DFT results

Formula & Symmetry & observed & Theory & Incompressibility [GPa] \\
\hline
B₅C₆N₅ & P6̄m2 & - & r2SCAN+rVV10 & 153 \\
LaMnTi₂O₆ & Pmn2₁ & - & r2SCAN & 196 \\
Cr₂WMo₂O₁₂ & Pbcn & - & r2SCAN & 45 \\
V₁₃O₁₄ & P1̄ & - & r2SCAN & 185 \\
Cd₁₄TiTe₁₆ & P4̄2m & - & r2SCAN & 34 \\
PtZn₃ & Pmmn & - & r2SCAN & 139 \\
CrVO4-type InPO₄ & - & bulk modulus = 97 GPa (powder, synchrotron XRD in a diamond anvil cell) & r2SCAN & 101 \\
Sr4Cd2As2Se3 & P-3m1 & - & r2SCAN+rVV10 & 50 \\
Ti2ZnSb3 & C2/m & - & r2SCAN & 81 \\
Ho2Cu3ScO6 & P63/mcm & - & r2SCAN & 139 \\
LaRhO3 & Pnma & - & r2SCAN & 191 \\
AgSbS & Pnma & - & r2SCAN+rVV10 & 50 \\
MgIr & Pm3̄m & - & r2SCAN+rVV10 & 163 \\
Sn₇Te₈ & P4/mmm & - & r2SCAN+rVV10 & 44 \\
Rb₂KHgInTeS₃ & P2₁/c & - & r2SCAN & 18 \\
Cu₂Ta₄O₁₁ & C2/c & - & r2SCAN+U & 197 \\
K₅BaPd₉Se₁₂ & Fmm2 & - & r2SCAN & 26 \\
Ti₇Ru₃Pt₆N₃ & Pm3̄m & - & r2SCAN & 258 \\
Ni4In2RhRuO12 & R3 & - & r2SCAN & 185 \\
V₆Au₃C₄ & P3̄1m & - & r2SCAN & 207 \\
Sc₁₅As₈ & P4̄m2 & - & r2SCAN & 89 \\
Ti₄MnCu₃Cd₂ & P4mm & - & r2SCAN & 124 \\
Sc₃RhS₆ & C2/c & - & r2SCAN+rVV10 & 66 \\
HfSi2N4 & P-3m1 & - & r2SCAN & 101 \\